Ruddlesden–Popper Sr3Ti2O7: calculated and measured properties

Static dielectric constant
- calculated, PBE0: 172.5
- calculated, r2SCAN meta-GGA: 131.1
- calculated, HSE06 hybrid DFT: 160.9
- calculated, r2SCAN+D3(BJ)-ATM: 103.5
- calculated, DFT (PBEsol): 130.7
- calculated, r2SCANh: 117.6
- calculated, r2SCAN+D3(BJ): 95.03
- lab: 57.9 (Ruddlesden-Popper n=2, ceramic, 300 K, dielectric measurement)

Volume
- calculated, SCAN: 12.81 Å³/atom
- calculated, DFT-LDA: 12.34 Å³/atom
- calculated, optB86b-vdW: 12.91 Å³/atom
- calculated, r2SCAN meta-GGA: 12.91 Å³/atom
- calculated, r2SCAN+U: 12.94 Å³/atom
- calculated, HSE06 hybrid DFT: 12.81 Å³/atom
- calculated, revPBE: 13.48 Å³/atom
- calculated, PBE0: 12.8 Å³/atom
- calculated, DFT (PBEsol): 12.73 Å³/atom
- calculated, AFQMC on the volume (with the RPA's size correction): 12.83 Å³/atom
- calculated, revTPSS: 12.98 Å³/atom
- calculated, BEEF-vdW: 13.33 Å³/atom
- calculated, DFT (PBE): 13.19 Å³/atom
- calculated, vdW-DF2: 13.75 Å³/atom
- lab: 12.92 Å³/atom (diffraction)

Band gap
- calculated, CAM-B3LYP, on the r2SCAN structure: 6.53 eV
- calculated, DD-r2SCANH with spin-orbit coupling, on the r2SCAN structure: 4.08 eV
- calculated, LAK, on the r2SCAN structure: 2.49 eV
- calculated, AK13: 2.40 eV
- calculated, DFT (PBE): 1.91 eV
- calculated, DD-RSH-CAM with spin-orbit coupling, on the r2SCAN structure: 4.62 eV
- calculated, r2SCAN meta-GGA: 2.35 eV
- calculated, DD-RSH-CAM with spin-orbit coupling: 4.62 eV
- calculated, PBE0: 4.22 eV
- calculated, DFT (PBEsol): 1.92 eV
- calculated, PBEsol+U: 2.36 eV
- calculated, DFT-LDA: 1.86 eV
- calculated, r2SCAN+D3: 2.37 eV
- calculated, GW (G0W0 from r2SCAN): 3.73 eV
- lab: 3.2 eV (layered perovskite)
- lab: 3.14 eV (powder, UV-visible diffuse reflectance)
- lab: 3.44 eV (powder, 295 K, diffuse reflectance)
- lab: 3.22 eV (powder, photoelectrochemical photocurrent spectrum)

Lattice constant a
- calculated, r2SCAN0: 3.878 Å
- calculated, DFT-LDA: 3.847 Å
- calculated, BLYP: 3.97 Å
- calculated, r2SCAN meta-GGA: 3.902 Å
- calculated, RPBE: 3.972 Å
- calculated, BEEF-vdW: 3.945 Å
- calculated, PBE0: 3.892 Å
- calculated, DFT (PBE): 3.935 Å
- calculated, rev-vdW-DF2: 3.906 Å
- calculated, revPBE: 3.962 Å
- calculated, optB88-vdW: 3.914 Å
- calculated, HSE06 hybrid DFT: 3.895 Å
- calculated, SCAN: 3.89 Å
- calculated, r2SCANh: 3.892 Å
- lab: 3.899 Å (Ruddlesden-Popper n=2)
- lab: 3.902 Å (powder, X-ray diffraction)
- lab: 3.898 Å (powder, 300 K, X-ray diffraction)

Electronic dielectric constant
- calculated, r2SCAN meta-GGA: 4.9
- calculated, r2SCAN shifted to the HSE06 gap: 4.48
- calculated, AK13: 4.867
- calculated, PBE0: 4.43
- calculated, HSE06, on the structure from r2SCAN: 4.51
- calculated, r2SCANh: 4.61
- calculated, DFT (PBEsol): 5.439
- calculated, r2SCAN+D3(BJ): 4.905
- calculated, HSE06 with independent particles, by independent particles on HSE06's bands: 4.25
- calculated, r2SCAN+D3(BJ)-ATM: 4.905
- calculated, HSE06 hybrid DFT: 4.5
- lab: 4.7 (powder, infrared reflectivity fit)

Lattice constant c
- calculated, optB86b-vdW: 20.34 Å
- calculated, vdW-DF3-opt2: 20.33 Å
- calculated, DFT (PBE): 20.47 Å
- calculated, DFT-LDA: 20.01 Å
- calculated, SCAN: 20.32 Å
- calculated, r2SCAN meta-GGA: 20.34 Å
- calculated, r2SCAN+D3: 20.27 Å
- calculated, PBE+D3: 20.32 Å
- calculated, HSE06 hybrid DFT: 20.29 Å
- calculated, vdW-DF-cx: 20.28 Å
- calculated, BLYP: 20.67 Å
- calculated, MS2: 20.33 Å
- calculated, PBE0: 20.29 Å
- calculated, DFT (PBEsol): 20.22 Å
- lab: 20.308 Å (Ruddlesden-Popper n=2)
- lab: 20.38 Å (Sr3Ti2O7 type)